Computed values

With r2SCAN meta-GGA, we obtain for Al$_3$NbTi$_2$ [Cmmm] a volume of 16 Å³ per atom.
With HSE06 hybrid DFT, we obtain for GePb$_2$Si$_2$C$_4$Sn [P1] a volume of 16 Å³ per atom.
With r2SCAN meta-GGA, we obtain for Sn$_2$HgPb$_2$S$_5$ [R$\bar{3}$m] a volume of 25 Å³ per atom.
With PBEsol+U, we obtain for Cu2ZnSnSe4 [I-42m] (-1.6% uniaxial strain along [110]) a volume of 22 Å³ per atom. Experimentally, unstrained Cu2ZnSnSe4 (I-42m) has a volume of 22.93 Å³/atom (diffraction).